Simulation summary

Q: What does PBE give for Cu₄CaLi [Cmmm] (+1% biaxial strain parallel to (100))?
A: The volume is 16.4 Å³/atom.

Task: estimate the r2SCAN result for Sc2GaN3 [Immm] (at 20 GPa).
Answer: volume 10.0 Å³/atom

Q: What does PET-OMAD-S (machine-learned potential) give for ordered Sc₀.₈Al₀.₁In₀.₁N [R3̄m]?
A: The lowest optical phonon at the zone centre (negative if imaginary) is 59.71 cm⁻¹.

Measurements on unstrained LiAlO2 (phase not stated) find a refractive index of 1.6038 (at 589 nm, least principal value).
Task: estimate the LDA result for α-LiAlO2 [R-3m] (+1% biaxial strain in the (11-20) plane).
Answer: lowest optical phonon at the zone centre (negative if imaginary) 243.0 cm⁻¹, mean electronic relative permittivity 3.085 and long-wavelength refractive index (mean over directions) 1.756

Task: estimate the PBE+U result for MnCuNa₄F₈ [P4/mmm].
Answer: magnetic moment 0.42 μB/atom

Q: What does r2SCAN give for SrMgTi2O6 [I4mm]?
A: The density is 3.978 g/cm³, the mean distance to the nearest neighbour is 1.939 Å, the lattice constant a is 5.350 Å, the lattice constant c is 8.856 Å and the mean distance from the Mg site to its 12 nearest neighbours is 2.669 Å.

Task: estimate the SevenNet-l3i5 (machine-learned potential) result for Si4GeC3 [P-43m] (+1% uniaxial strain along [111]).
Answer: volume 13.0 Å³/atom

Task: estimate the PBE+D3(BJ) result for Bi₂Mg₂Sr [P3̄m1] (+2.4% strain along [112̄0], no Poisson relaxation).
Answer: computed band gap 0.41 eV

Q: What does r2SCAN give for thortveitite-type Cd2As2O7 [C2/m]?
A: The computed smallest direct gap is 2.857 eV.

Task: estimate the PBE result for ordered TiSe₀.₅S₀.₅ [Imm2] (+0.75% biaxial strain parallel to (100)).
Answer: mean Fermi velocity 2.158 10⁵ m/s, energy relative to the unstrained cell 1.400 meV/atom and mean in-plane stress, positive in tension 1.963 GPa

Task: estimate the PBEsol result for TiWS₄ [Imma].
Answer: density of states within about 0.4 eV of the Fermi level 0.480 states/eV per atom

Task: estimate the PBEsol result for MnCdSSe [Cm] (remark: doubtful: the gap is so narrow that the bands may be inverted).
Answer: electron effective mass 0.06 m_e

Task: estimate the r2SCAN result for MgBaSe₂O₇ [Ama2] (remark: doubtful).
Answer: formation energy -1.70 eV/atom

Q: What does PBE give for CsCl-type PdMn (remark: not the ground state; without LO-TO splitting)?
A: The highest zone-center phonon is 197 cm-1.

Task: estimate the PBEsol result for Mo₃TiN₄ [P2/m] (+1.6% equibiaxial strain in (001), other strain components zero).
Answer: density of states within about 0.2 eV of the Fermi level 0.428 states/eV per atom, energy relative to the unstrained cell 11.47 meV/atom and mean in-plane stress, positive in tension 12.00 GPa

Q: What does LDA give for SnZrCo₂H₆ [Amm2] (FM state)?
A: The density of states within about 0.2 eV of the Fermi level is 0.488 states/eV per atom.

Task: estimate the AM05 result for TaCrCN [R3m].
Answer: volume 9.8 Å³/atom

Q: What does PBEsol give for HfTaNi6 [P-6m2] (-1% biaxial strain in the (11-20) plane)?
A: The density of states within about 0.2 eV of the Fermi level is 0.465 states/eV per atom, the energy relative to the unstrained cell is 3.242 meV/atom and the mean in-plane stress, positive in tension is -4.144 GPa.

Q: What does MACE-MPA-0 (machine-learned potential) give for NaBiRu2O6 [P4mm]?
A: The volume is 12.8 Å³/atom.

Measurements on unstrained ZrO2 (tetragonal, P42/nmc) find a highest zone-centre phonon of 648 cm⁻¹ (powder, Raman spectroscopy).
Q: What does PBEsol give for tetragonal zirconium(IV) oxide (+0.8% uniaxial deformation along [100]) (remark: without LO-TO splitting)?
A: The highest zone-center phonon is 640 cm-1.

Q: What does SevenNet-l3i5 (machine-learned potential) give for La₂BeAs₂Te [P6̄m2]?
A: The volume is 33.7 Å³/atom.

Task: estimate the PBE result for LiAuS2 [P-1] (P-1 order with 46% unlike pairs).
Answer: energy relative to the C2/c order 63.83 meV/atom

Task: estimate the PBE+D3(BJ) result for WNbS₂Se₂ [P3m1] (-1.6% biaxial strain parallel to (0001)).
Answer: lattice constant a 3.233 Å, lattice constant c 12.36 Å, density 7.399 g/cm³, mean distance to the nearest neighbour 2.468 Å, shortest distance from Se to its first shell of neighbours 2.536 Å and longest distance from Se to its first shell of neighbours 2.572 Å

Experiment gives YTaO4 (P2/c) at ambient pressure a volume of 12.25 Å³/atom (diffraction).
Q: What does revTPSS give for yttrium orthotantalate [P4̄m2] (external pressure of 3 GPa)?
A: The volume is 11.3 Å³/atom.